First-principles data

According to r2SCAN meta-GGA, TiPd5In4 (space group Cmmm, No. 65) has a shear modulus of 29 GPa and a modulus of elasticity of 82 GPa. At the r2SCAN meta-GGA level, NdSc(BO3)2 (space group R-3) shows a V/N of 12 Å³/atom. As measured, Ta2O5 (phase not stated) has a density of 7.8 g/cm³ and a cohesive energy of 7.16 eV per atom (atomization enthalpy at 298 K, from measured heats, thermochemical cycle). According to r2SCAN+rVV10, Ta2O5 (space group C2/m, No. 12) has a theoretical density of 5.84 g cm⁻³, an energy above the convex hull of competing phases of 110 meV/atom and an E_coh per atom of 7.44 eV atom⁻¹. At the r2SCAN meta-GGA level, TiSiS(001) (space group I4/mmm, No. 139) shows an energy of hydrogen adsorption with the regularized-restored SCAN (r²SCAN) functional of 0.52 eV. According to r2SCAN meta-GGA, AuGeP (space group R3m, No. 160) has a bulk modulus of 77 GPa. At the derived from HSE06, and from the study of self-trapping (r2SCAN, with the carrier's self-interaction removed), with any spin-orbit correction level, Dy2O3 (space group Ia-3) (remark: 4f levels left out) shows a calculated band gap (including any spin-orbit correction) minus the self-trapped hole level depth of 4.01 eV. According to HSE06 hybrid DFT, Cs2Ta(O2)F5 (space group P1, No. 1) has a calculated smallest valence-to-conduction band separation at the same k-point of 5.48 eV and a calculated Eg^SOC of 5.36 eV. According to r2SCAN+rVV10, (CO2)(TeF6) (space group P2/m, No. 10) has a theoretical density of 3.43 g cm⁻³ and an E_coh per atom of 4.08 eV atom⁻¹. According to r2SCAN+rVV10, GdAg8In7Te12Se4 (space group P1, No. 1) has a formation enthalpy of -0.4 eV atom⁻¹. According to r2SCAN+rVV10, the (010) surface of Ba2Ta2O7 (space group Cmcm) has a surface energy per unit area of 0.5 J/m². According to r2SCAN+rVV10, a neutral Ag-site vacancy in TlAg2InS4 (space group I-4, No. 82) has a vacancy-induced change in total magnetic moment of 0.00 μ_B. At the r2SCAN meta-GGA level, CoSn (space group P6/mmm, No. 191) shows a V/N of 17 Å³/atom. At the r2SCAN+rVV10 level, Na7Ga9S16 (space group P1) shows a magnetic moment of 0.0 μB/atom. According to r2SCAN meta-GGA, LaMgGe(111) (space group P4/nmm, No. 129) has an E_vac − EF of 3.6 eV. At the r2SCAN+rVV10 level, Sr3Cu2Sn2P4 (space group R-3m, No. 166) shows a calculated VBM–CBM gap of 0.2 eV. At the r2SCAN+U+rVV10 level, Y2Mo2O7 (space group I4_1/a, No. 88) shows a formation enthalpy of -3.0 eV atom⁻¹. According to r2SCAN+U, La17GdCu6O36 (space group Cm) has a theoretical density of 6.51 g cm⁻³ and an energy above the convex hull of competing phases of 11 meV/atom. At the r2SCAN meta-GGA level, YCu2ScS4 (space group P2/m, No. 10) shows a theoretical density of 4.15 g cm⁻³ and an E_coh per atom of 5.02 eV atom⁻¹. At the HSE06 hybrid DFT level, BaScO2F (space group P4/mmm) shows a calculated smallest valence-to-conduction band separation at the same k-point of 5.25 eV. At the r2SCAN meta-GGA level, TiNbFe2CoSi (space group Cmc2_1, No. 36) shows a theoretical density of 7.21 g cm⁻³, an energy above the convex hull of competing phases of 76 meV/atom, an E_coh per atom of 5.38 eV atom⁻¹ and a DOS(EF) of 0.80 per eV per atom. At the r2SCAN meta-GGA level, the (10-12) surface of Li3LaN2 (space group P-3m1) shows an E_vac − E_VBM of 2.9 eV. According to r2SCAN meta-GGA, Zr2N2Te (space group P4_2/nmc, No. 137) has a shear modulus of 41 GPa and a modulus of elasticity of 111 GPa. According to r2SCAN meta-GGA, Ca2SiO4 (space group Pna2_1, No. 33) has a hydrogenic donor binding energy of 88.97 meV, an effective Bohr radius of a hydrogenic donor of 7.8 Å and a static permittivity εs in the screened Coulomb potential of a point charge of 10.8. According to r2SCAN+rVV10, Na2Sr3LaCuZn4GeSi4 (space group R3m, No. 160) has a theoretical density of 4.43 g cm⁻³, an E_coh per atom of 3.36 eV atom⁻¹ and a DOS(EF) of 0.213 per eV per atom. As measured, BaPdCl4 (Pbcn) has a volume of 27.02 Å³/atom (diffraction). At the HSE06 hybrid DFT level, BaPdCl4 (space group Cmc2_1, No. 36) shows a V/N of 29 Å³/atom. At the r2SCANh level, Ba3MoO6 (space group P2_1/c, No. 14) shows a V/N of 17 Å³/atom. According to r2SCAN meta-GGA, Sc2CoIn8 (space group P4/mmm) has a theoretical density of 7.48 g cm⁻³, an energy above the convex hull of competing phases of 0 meV/atom, an E_coh per atom of 3.20 eV atom⁻¹ and a DOS(EF) of 0.39 per eV per atom. At the r2SCAN meta-GGA level, Na2HgCd2Te4 (space group C2/c, No. 15) shows a theoretical density of 5.70 g cm⁻³, an energy above the convex hull of competing phases of 25 meV/atom and an E_coh per atom of 2.19 eV atom⁻¹. At the r2SCAN meta-GGA level, Ti2OsIr2Ge2 (space group R3m, No. 160) shows a shear modulus of 102 GPa and a modulus of elasticity of 266 GPa. According to r2SCAN meta-GGA, the (100) surface of Ra2InSb2F (space group P42/mcm) has a surface energy per unit area of 0.4 J/m². According to r2SCAN+rVV10, MoB6O12 (space group R-3, No. 148) has a shear modulus of 26.6 GPa and a modulus of elasticity of 55.7 GPa. In the lab, AlO(OH) (Pmn21) shows a shear modulus of 145.2 GPa (single crystal, Brillouin scattering). According to r2SCAN+rVV10, AlO(OH) (space group P2_1/m, No. 11) has a shear modulus of 72 GPa and a modulus of elasticity of 183 GPa.